1. scandium orthotantalate [Cmmm], -2% uniaxial deformation along [010]: rSCAN volume 11.7 Å³/atom
2. In3Al2N2P3 [R3m], -1% (0001) biaxial strain: r²SCAN lattice constant a 3.752 Å, lattice constant c 46.72 Å, density 4.541 g/cm³, mean distance to the nearest neighbour 2.208 Å, shortest distance from In to its first shell of neighbours 2.158 Å, longest distance from In to its first shell of neighbours 2.556 Å
3. FeCo7 [Cmmm]: r²SCAN density 8.894 g/cm³, mean distance to the nearest neighbour 2.463 Å, lattice constant a 4.970 Å, lattice constant b 9.960 Å, lattice constant c 3.533 Å, shortest distance from Co to another atom 2.459 Å
4. O'3-NaNiO2 [C2/m], +1.5% biaxial strain in the (001) plane, other dimensions held: r²SCAN+rVV10 largest spin moment on one atom 0.863 μB; vs expt.: unstrained NaNiO2 (monoclinic Jahn-Teller distorted layered structure, C2/m): ordered moment 1 μB (powder, for Ni, neutron diffraction)
5. C10H8I2N2Pt [C2/c], under an applied pressure of 4 GPa: optB88-vdW (remark: doubtful) mean electron mass 2.50 m_e
6. Mg2MoInO6 [R3], -1% (0001) biaxial strain: HSE06 volume 10.9 Å³/atom
7. ordered TaGa0.75Al0.25 [Pmm2]: r²SCAN volume 16.2 Å³/atom
8. ordered Cd0.2Zn0.8O [I4/mmm]: MACE-MPA-0 (machine-learned potential) shear modulus (Hill average) 53.44 GPa, Young's modulus (Hill average) 143.8 GPa, elastic constant C11 224.5 GPa, elastic constant C12 98.82 GPa, elastic constant C13 131.5 GPa, elastic constant C33 228.5 GPa
9. Sc3AsSeS [Imm2]: MS-B86bl energy of formation -1.64 eV/atom
10. In5Zn [Pmma]: GGA-PBEsol (remark: without LO-TO splitting) top optical phonon 159 cm-1
11. CaCoSb2 [P4/nmm], under an applied pressure of 6 GPa: r²SCAN+rVV10 density of states within about 0.2 eV of the Fermi level 0.501 states/eV per atom, spin polarisation near the Fermi level -2.77 %, largest spin moment on one atom 0.867 μB
12. B2 CoFe [Pm-3m], (110) in-plane biaxial strain of +4.5%, no out-of-plane cell relaxation: r²SCAN density of states within about 0.2 eV of the Fermi level 0.274 states/eV per atom, mean Fermi velocity 7.560 10⁵ m/s, spin polarisation near the Fermi level -1.99 %, largest spin moment on one atom 3.183 μB, orbital moment of the most magnetic element 0.047 μB, energy relative to the unstrained cell 61.61 meV/atom; vs expt.: unstrained CoFe (CuZn type, Pm-3m): ordered moment 3 μB (for Fe, ordered state)
13. Pd4Ag2ZnGa [P4/mmm], cell parameters taken from Pd4Ag2ZnHg: GGA-PBEsol bulk modulus 117 GPa
14. Zr2CrAg [P4/mmm], +2% (001) biaxial strain: r²SCAN volume 18.7 Å³/atom
15. Ag2InAsTe4 [I-4]: r²SCAN volume 34.0 Å³/atom
16. K3Na2AuO2Te [P-4m2], +2% (001) biaxial strain: r²SCAN+D4 volume 27.4 Å³/atom